First-principles data

A 2D form of Bi1 Sb5 Te9 (+2% uniaxial strain along a shortest lattice vector) was studied in PBE+D3(BJ), where its CBM depth below vacuum equals 4.5 eV.
Mo1 N2 Ti1 in R$\bar{3}$m was studied in PBE (remark: doubtful: it includes the strain energy of another functional's geometry), where its enthalpy of formation equals -1.0 eV atom⁻¹.
In3AlSb4 in Pmm2 was studied in PBEsol, where its cell volume per atom equals 33 A^3/atom.
Within PBEsol, Cd1 O3 Zn2 in Immm is found to have a lattice parameter a of 3.093 angstrom, a b-axis length of 4.502 angstrom, a c-axis length of 9.394 angstrom, a ρ$_{calc}$ of 7.392 g/cm^3 and a mean distance to the closest neighbouring atom of 2.125 angstrom.
Within PBE, rammelsbergite (NiAs2) in Pnnm is found to have a ρ$_{calc}$ of 6.907 g/cm^3, a mean distance to the closest neighbouring atom of 2.366 angstrom, a lattice parameter a of 4.792 angstrom, a b-axis length of 5.836 angstrom, a c-axis length of 3.585 angstrom and a mean Ni-site bond distance (CN = 6) of 2.393 angstrom. Experiment gives NiAs2 (Pnnm) a density of 7.091 g/cm³ (rammelsbergite, calculated from cell, X-ray) and a = 4.758, b = 5.795, c = 3.544 Å (on the paper's own axes).
Au2 Ge1 O2 in C2/c was studied in PBE, where its wavenumber of the lowest-lying optical phonon at the Brillouin zone centre (negative if imaginary) equals 25.02 cm-1.
ordered Zr$_{0.25}$Hf$_{0.75}$O$_2$ in Immm was studied in SevenNet-0 (machine-learned potential) (remark: without LO-TO splitting), where its ω$_{max}$(Γ) equals 734 cm-1.
Within PBE, Cu1 O2 Zn1 in R3m is found to have a single-crystal elastic constant C13 of 105.0 GPa, a single-crystal elastic constant C33 of 178.7 GPa, a single-crystal elastic constant C44 of 20.99 GPa, a ν$_{VRH}$ of 0.413, an aggregate compressional wave velocity V$_P$ of 5.573 km s⁻¹ and an aggregate shear-wave velocity V$_S$ of 2.146 km s⁻¹.
Within PBEsol, YP in Fm-3m is found to have a cell volume per atom of 22 A^3/atom. When YP (Fm-3m) is measured, the volume is 22.69 Å³/atom (diffraction).
rock-salt RbBr in Fm-3m (at 3 GPa) was studied in LDA, where its calculated band gap equals 4.2 eV. Measurements on RbBr (rock salt, Fm-3m) at ambient pressure find a band gap of 7.2 eV (mostly low-temperature values).
As1 Nb2 O10 Sb1 in Pm (+3.6% biaxial strain in the (001) plane, other dimensions held) was studied in BLYP (remark: doubtful), where its N(E) within ~0.4 eV of E$_F$ equals 0.119 states/eV per atom.
Within MACE-MPA-0+D3(BJ) (machine-learned potential), Hg3 Se1 Te5 Zn3 in P3m1 (remark: without LO-TO splitting) is found to have an ω$_{max}$(Γ) of 180 cm-1.
C4 Si3 Zr1 in P3m1 was studied in PET-OMAD-S (machine-learned potential), where its wavenumber of the lowest-lying optical phonon at the Brillouin zone centre (negative if imaginary) equals -72.97 cm-1.
Within PBEsol, N2 Rb1 in I4/mmm (-0.75% biaxial strain in the (100) plane) (remark: without LO-TO splitting) is found to have an ω$_{max}$(Γ) of 1970 cm-1.
ordered PdPtGe$_{0.5}$Si$_{0.5}$ in P$\bar{6}$m2 was studied in PBEsol, where its ρ$_{calc}$ equals 13.50 g/cm^3, its mean distance to the closest neighbouring atom equals 2.545 angstrom, its lattice parameter a equals 4.239 angstrom, its c-axis length equals 5.564 angstrom and its mean Pt-site bond distance (CN = 14) equals 2.810 angstrom.
Within PBE0, ordered InTe$_{0.5}$S$_{0.5}$ in Fmmm is found to have a calculated smallest direct gap of 0.904 eV.